CaLaAsS [R3m] by r2SCAN meta-GGA => cell volume per atom 26.9 A^3/atom
Be1 Se3 Zn2 [P3m1], at 1 gigapascals by r2SCAN+D4 => cell volume per atom 20.4 A^3/atom
Pb1 Pt2 Sc1 [Fm-3m] by SevenNet-l3i5 (machine-learned potential) => cell volume per atom 19.2 A^3/atom
Ba1 Y1 [P-3m1] by HSE03+SOC => cell volume per atom 44.4 A^3/atom
Ag3 Cl6 Cu1 Na2 [C2] by PET-OMat-S (machine-learned potential) => cell volume per atom 26.8 A^3/atom
Cl3 Mn1 Na1 [R-3], (11-20) in-plane biaxial strain of +3% by DFT (PBEsol) => cell volume per atom 23.4 A^3/atom [experimental value: unstrained Cl3 Mn1 Na1 (R-3): volume 23.36 Å³/atom (diffraction)]
Mo5 Ti1 [P4/mmm] by DFT (PBEsol) => cell volume per atom 15.3 A^3/atom
B2 Mo2 V1 [P4/mbm] by HSE06 hybrid DFT => cell volume per atom 10.6 A^3/atom
Ga1 Hf2 P1 [Cmcm] by DFT (PBEsol) => cell volume per atom 17.8 A^3/atom
Mo1 V1 [P4/nmm], 4/4 SL by r2SCAN meta-GGA => cell volume per atom 14.5 A^3/atom
Cs4Au2SbP [Amm2] by DFT-LDA => cell volume per atom 34.3 A^3/atom
Hg2 Se3 Te1 Zn2 [Cm] by DFT (PBEsol) => cell volume per atom 26.8 A^3/atom
SrN6 [Fddd] by PET-MAD-S 1.6 (machine-learned potential) => cell volume per atom 15.0 A^3/atom
Ba2LiO3 [Immm] by GAM => cell volume per atom 18.3 A^3/atom
Ni1 Sb1 Sn1 [F-43m] by PET-OMat-S (machine-learned potential) => cell volume per atom 21.3 A^3/atom
Al2SiS [I-42d] by DFT (PBEsol) => cell volume per atom 21.5 A^3/atom
AlGaN2 [P3m1], 3 + 3 superlattice by r2SCAN meta-GGA => cell volume per atom 10.9 A^3/atom
Bi1 Ge2 Sb1 Se5 [Cm], uniaxial strain ∥ [100]: -1% by SevenNet-0 (machine-learned potential) => cell volume per atom 28.0 A^3/atom
marcasite FeTe2 [Pnnm] by PET-OMAD-S (machine-learned potential) => cell volume per atom 20.6 A^3/atom [experimental value: volume 21.44 Å³/atom (diffraction)]
Mo1 N2 Zn1 [P6<sub>3</sub>/mmc], (0001) in-plane biaxial strain of +1% by SevenNet-0 (machine-learned potential) => cell volume per atom 9.8 A^3/atom
Pd1 Sb3 Zr2 [P-4m2] by MS-PBEl => cell volume per atom 22.2 A^3/atom
C4 Ge3 Pb1 [Pm] by PET-OMAD-S (machine-learned potential) => cell volume per atom 14.5 A^3/atom
ZrTaAg [P4/nmm] by TM => cell volume per atom 18.9 A^3/atom
TaPd [P4/nmm], +3% biaxial strain in the (001) plane by optB88-vdW => cell volume per atom 17.1 A^3/atom
Hg1 Pb2 Sn3 Te6 [Cm] by DFT (PBEsol) => cell volume per atom 31.2 A^3/atom
Br2 Cd1 Cl1 Rb1 [P2<sub>1</sub>/m] by DFT (PBEsol) => cell volume per atom 31.6 A^3/atom
Mg1 O3 Zn2 [I-4m2], (110) in-plane biaxial strain of -0.75% by PBEsol+D3 => cell volume per atom 11.7 A^3/atom
Ag2 Ba1 S4 Sn1 [I222] by r2SCAN meta-GGA => cell volume per atom 25.4 A^3/atom [experimental value: volume 24.78 Å³/atom (diffraction)]
Mg2 O1 S1 [Pmmn] by r2SCAN+D3(BJ) => cell volume per atom 13.5 A^3/atom
Ag4 Au3 Cu1 P4 [I-42m] by DFT (PBEsol) => cell volume per atom 16.8 A^3/atom
As2 Hg1 [Pna2<sub>1</sub>] by AM05 => cell volume per atom 27.4 A^3/atom
Bi2 O11 Ti4 [C2/m], (001) in-plane biaxial strain of -1% by PET-OMat-S (machine-learned potential) => cell volume per atom 12.5 A^3/atom [experimental value: unstrained Bi2 O11 Ti4 (C2/m): volume 12.24 Å³/atom (diffraction)]